DFT results

## Al2PAs (P-4m2, no. 115)
HSE06 results
calculated VBM–CBM gap: 2.15 eV

## ZrCo2BSi (I4mm)
r2SCAN+rVV10 results
calculated VBM–CBM gap: 0.00 eV

## Al3N2As (P3m1)
PBEsol results
calculated VBM–CBM gap: 0.00 eV

## In2GaN3 (Pm, no. 6)
r²SCAN results
calculated VBM–CBM gap: 0.28 eV

## AlO (Immm)
DD-r2SCANH results
calculated VBM–CBM gap: 3.53 eV

## Tl2Ga2AlAs5 (I-4m2, no. 119)
HISS results
calculated VBM–CBM gap: 0.68 eV

## Mg2Sn3O8 (C2/m, no. 12)
DD-RSH-CAM results
calculated VBM–CBM gap: 5.92 eV

## Mo2SSe3 (C2/m)
HSE06+D3(BJ) results
calculated VBM–CBM gap: 1.11 eV

## In2GaAlP3Bi (Cm)
SCAN results
remark: doubtful: the gap is so narrow that the bands may be crossed or inverted
calculated VBM–CBM gap: 0.11 eV

## γ′-Ni3Al (Pm-3m, no. 221), uniaxial [001] strain of -1%
WC results
calculated VBM–CBM gap: 0.00 eV
experiment: unstrained Ni3Al (Cu3Au type, Pm-3m): band gap 0 eV (a metal, no gap)

## SrCaNCl (P-6m2, no. 187)
GW (G₀W₀@r2SCAN) results
calculated VBM–CBM gap: 3.64 eV

## PdAuIn (Imma, no. 74), cell parameters taken from NiAuIn
LDA (VWN) results
calculated VBM–CBM gap: 0.00 eV

## InGa2AlAs4 (I-42m, no. 121)
HSE06 results
calculated VBM–CBM gap: 1.30 eV

## r-BN, (0001)-plane biaxial strain: +2%
TASK results
calculated VBM–CBM gap: 5.54 eV
experiment: unstrained BN (3-layer polytype, R3m): optical gap 5.95 eV (8 K, micro-photoluminescence)

## PtNiO4 (P2/m, no. 10)
rVV10 results
calculated VBM–CBM gap: 0.34 eV

## half-Heusler TiFeTe
HSE06 results
calculated VBM–CBM gap: 2.05 eV

## CsCuS (Cmcm, no. 63)
LDA+SOC results
calculated VBM–CBM gap: 1.54 eV

## Si4Ge3C (Cm, no. 8)
HSE06 results
calculated VBM–CBM gap: 0.00 eV

## MgZn2SeTe2 (P3m1)
HSE12s results
calculated VBM–CBM gap: 1.62 eV

## ScTaAg8 (P4/m, no. 83)
HSE06 results
calculated VBM–CBM gap: 0.00 eV

## NbSSe (P3m1, no. 156)
rVV10 results
calculated VBM–CBM gap: 0.00 eV

## VSi2 (Fddd, no. 70)
HISS results
calculated VBM–CBM gap: 0.00 eV
experiment: VSi2 (P6222): band gap 0 eV (a metal, no gap)

## Na4AuBr2Cl (P2/m, no. 10)
HSE06 results
calculated VBM–CBM gap: 2.94 eV

## HgPbSe2 (Pmc21, no. 26)
B3PW91 results
calculated VBM–CBM gap: 1.89 eV

## B2 KH, (001)-plane biaxial strain: -2.4%
r²SCAN results
calculated VBM–CBM gap: 2.81 eV

## W3VC2Si2 (P3m1, no. 156)
HSE06 results
calculated VBM–CBM gap: 0.00 eV

## tetragonal AgInS2, -4.5% biaxial strain in (001), no Poisson relaxation
HSE06 results
calculated VBM–CBM gap: 1.63 eV
experiment: unstrained AgInS2 (chalcopyrite, I-42d): band gap 1.9 eV (direct, at unspecified low temperature, electroreflectance)

## BaTa2As2O11 (R-3m, no. 166)
GW (G₀W₀@HSE06) results
calculated VBM–CBM gap: 5.25 eV

## LiZnP (F-43m), -3% biaxial strain in the (111) plane, other dimensions held
LMBJ results
calculated VBM–CBM gap: 1.81 eV
experiment: unstrained LiZnP (F-43m): band gap 2.04 eV (direct)

## Fe2ZnGaAl2 (Amm2, no. 38)
r²SCAN results
calculated VBM–CBM gap: 0.00 eV

## YSc2Ga3N6 (P-3m1, no. 164)
r2SCAN+rVV10 results
calculated VBM–CBM gap: 0.73 eV

## Rb2AcBiS4 (P2/m, no. 10), at a pressure of 2 GPa
HSE06 results
calculated VBM–CBM gap: 2.64 eV